Simulation summary

| crystal | space group | case | method | result | measured |
|---|---|---|---|---|---|
| CdAsP | C2 | at 0.5 GPa | r2SCAN meta-GGA | largest Cd–ligand distance in the first coordination shell 2.966 Å; volume strain ε_V -1.116 % | - |
| Hg3TeSe2 | Cmc21 | -2% uniaxial strain along [001] | PET-OMat-S (machine-learned potential) | volume 32.5 Å3/atom | - |
| Cs2MgPb | Cmcm | - | SOGGA | VRH shear modulus G 5.07 GPa; Young's modulus E in the Hill approximation 13.17 GPa; VRH Poisson's ratio 0.298; polycrystalline P-wave velocity 1.983 km/s; S-wave velocity of the polycrystalline material 1.063 km/s; Debye temperature from elastic constants 98.65 K | - |
| Sc6SiC2I6 | C2/m | - | rev-vdW-DF2 | ΔH_f -1.17 eV/atom | - |
| HgCu5 | Amm2 | - | DFT (PBEsol) | volume 12.9 Å3/atom | - |
| Nb5Si3 | I4/mcm | -2.4% biaxial strain in the (110) plane | r2SCAN meta-GGA | volume 15.6 Å3/atom | unstrained Nb5Si3 (I4/mcm): volume 15.91 Å³/atom (diffraction) |
| ZnAl2SnN4 | Pm | - | HSE06@PBE | calculated electronic band gap 2.21 eV | - |
| Zr3TiSe8 | Cmmm | +3% uniaxial strain along [010] | HSE06 hybrid DFT | unit-cell parameter a 9.010 Å; unit cell dimension b 9.302 Å; c lattice constant 7.453 Å; ρ_calc 5.069 g/cm³; mean nearest-neighbour distance 2.570 Å; shortest Ti nearest-neighbour distance 2.484 Å | - |